Computed values

Calculations on Rb<sub>2</sub>CuVS<sub>4</sub> in Fddd with PBE0 yield an a-axis length of 5.458 Å, a cell parameter along the b axis of 13.567 Å and a lattice parameter c of 23.777 Å. In experiments on Rb2CuVS4 (Fddd), a = 5.448, b = 13.31, c = 23.431 Å (X-ray diffraction, on the paper's own axes). With r2SCANh, we obtain for double perovskite Ba<sub>2</sub>EuSbO<sub>6</sub> (remark: in its own antiferromagnetic order) a net spin moment of 0.00 μB/atom. With PBEsol, we obtain for SeCl<sub>4</sub> in C2/c an a-axis length of 17.270 Å, a cell parameter along the b axis of 9.930 Å, a lattice parameter c of 15.532 Å and a beta of 115.40 °. Calculations on BaV<sub>2</sub>O<sub>6</sub>·H<sub>2</sub>O in P2<sub>1</sub>2<sub>1</sub>2<sub>1</sub> with PBE+D3 yield a bulk modulus B of 35 GPa. With PBEsol, we obtain for LiSrAl3N4 in P-1 an a-axis length of 5.829 Å, a cell parameter along the b axis of 7.462 Å, a lattice parameter c of 9.909 Å, an interaxial angle alpha of 83.56 °, a beta of 76.81 ° and a unit cell angle ∠(a, b) of 79.56 °. Calculations on cubic Na<sub>2</sub>WO<sub>4</sub> with rVV10 yield a calculated energy band gap of 4.77 eV. Calculations on Ag<sub>6</sub>Mo<sub>10</sub>O<sub>33</sub> in P-1 with r2SCAN yield an a-axis length of 7.527 Å, a cell parameter along the b axis of 8.180 Å, a lattice parameter c of 11.269 Å, an interaxial angle alpha of 83.68 °, a beta of 77.36 ° and a unit cell angle ∠(a, b) of 74.75 °. Calculations on K4Nb2S11 in Pca21 with revPBE yield an a-axis length of 13.911 Å, a cell parameter along the b axis of 7.786 Å and a lattice parameter c of 19.044 Å. When it is measured, a = 13.107, b = 7.471, c = 17.966 Å (293 K, diffraction, on the paper's own axes). With BLYP, we obtain for orthorhombic Fe<sub>7</sub>C<sub>3</sub> in Pnma an orientation-averaged shear modulus G of 71.6 GPa, a Young's modulus of a randomly oriented polycrystal of 192 GPa, a Poisson coefficient ν in the isotropic approximation of 0.340, an elastic stiffness coefficient c<sub>11</sub> of 302 GPa, an elastic stiffness coefficient c<sub>12</sub> of 135 GPa and an elastic stiffness coefficient c<sub>13</sub> of 133 GPa. Calculations on luberoite (Pt<sub>5</sub>Se<sub>4</sub>) with r2SCAN yield an E<sub>form</sub> of -0.38 eV per atom. In the lab, it shows a formation enthalpy of -265.4 kJ/mol (298 K). Calculations on pyrite-type NiS2 in Pa-3 (on the r2SCAN structure) with B3LYP yield a calculated energy band gap of 2.19 eV. Experiment gives it a band gap of 0.27 eV (vaesite, 300 K, approximate value). With rev-vdW-DF2, we obtain for L10 PtHg a P-wave velocity of 3.33 km/s, a speed of sound (shear) of 1.39 km/s and a Debye characteristic temperature of 178 K. Experiment gives PtHg (tetragonally distorted cubic, P4/mmm) a Debye temperature of 206 K (from recoil-free fraction, two-phase PtHg + Hg2Pt sample, 199Hg Mössbauer spectroscopy).